First-principles data

1. Ga5AlP4As2 (P3m1): HSE06 hybrid DFT calculated E_gap 1.10 eV
2. CsCl-type RbI (Pm-3m): HSE06 hybrid DFT calculated E_gap 4.50 eV; vs experimental value: RbI (NaCl structure, Fm-3m): band gap 6.3 eV
3. Mg2CdZnTe4 (R3m): r2SCAN meta-GGA calculated E_gap 1.67 eV
4. InGaSb2 (P3m1): TASK (remark: doubtful: the gap is so narrow that the bands may be crossed or inverted) calculated E_gap 0.14 eV; vs experimental value: Ga0.5In0.5Sb (alloy, F-43m): band gap 0.34 eV
5. ScInN2 (R3m), +0.75% [0001] uniaxial strain: HSE06 hybrid DFT calculated E_gap 2.20 eV
6. Ag8Al (I4/mmm), ε_biax = +3% in the (110) plane: r2SCAN meta-GGA calculated E_gap 0.00 eV
7. HfTiPdCu (P4mm): DFT-LDA calculated E_gap 0.00 eV
8. 2H-ScCuO2: rSCAN calculated E_gap 2.58 eV; vs experimental value: ScCuO2 (phase not stated): optical gap 3.3 eV
9. CuNb2Sb3 (P-4m2), +1.5% [001] uniaxial strain: MN12-SX calculated E_gap 0.00 eV
10. Mg2SeTe (R3m), ε_biax = -2.4% in the (0001) plane: HSE12 calculated E_gap 2.79 eV
11. InAg6Al (P-6m2): HISS calculated E_gap 0.00 eV
12. Cs2BeO2 (I4/mmm): SCAN+rVV10 calculated E_gap 3.33 eV
13. In6WO12 (R-3), ε_biax = +3% in the (0001) plane: B3LYP calculated E_gap 3.76 eV
14. In3AuBi4 (I-42m): HSE06 hybrid DFT calculated E_gap 0.00 eV
15. ScGaAlN3 (P3m1), +1% uniaxial strain along [1-100], other dimensions held: mBJ calculated E_gap 2.27 eV
16. Ni4NbV3 (I4/mmm): HSE06 hybrid DFT calculated E_gap 0.00 eV
17. V3Rh (Pm-3n): HSE06 hybrid DFT calculated E_gap 0.00 eV; vs experimental value: band gap 0 eV (A15, a metal, no gap)
18. LaAg2Si2 (I4/mmm): HSE06 hybrid DFT calculated E_gap 0.00 eV
19. SrCaO2 (P4/mmm), on the lattice of CaCdO2: evGW0@r2SCAN calculated E_gap 5.58 eV
20. RbAlBr6 (P1): DFT (PBEsol) calculated E_gap 2.26 eV
21. Ge3SSeTe4 (P3m1), constrained to the Hf3SSeTe4 lattice: DFT-LDA calculated E_gap 0.00 eV
22. LiZnH3 (R-3c): r2SCAN meta-GGA calculated E_gap 2.79 eV
23. AuIn2SnBi (P3m1): OFR2 calculated E_gap 0.00 eV
24. YZn2Si (Amm2), constrained to the YZn2Ga lattice: HSE06 hybrid DFT calculated E_gap 0.00 eV
25. C2Cl4S2 (P21/c), at 1.5 GPa: evGW0@PBEsol calculated E_gap 5.22 eV
26. Mg3Zn3S2Te4 (Cm): DFT (PBEsol) calculated E_gap 1.27 eV
27. MgCN2 (R-3m): evGW0@PBEsol calculated E_gap 6.27 eV
28. Mn3HgS3Te (Pmm2), on the lattice of Mg3HgS3Te: PBEsol+DMFT calculated E_gap 1.19 eV
29. Cd3ZnS3Te (Pm): DFT (PBEsol) calculated E_gap 0.73 eV
30. Sn3Si6C (Imm2), +3% biaxial strain in the (001) plane: HSE12s calculated E_gap 0.00 eV
31. B2S2O9 (C2): HISS calculated E_gap 10.33 eV
32. Ga3AlN4 (P3m1), ε_biax = -2.4% in the (0001) plane: r2SCAN meta-GGA calculated E_gap 2.83 eV; vs experimental value: Ga3AlN4 (alloy, P63mc): band gap 3.95 eV (film, 106 nm, 300 K, spectroscopic ellipsometry)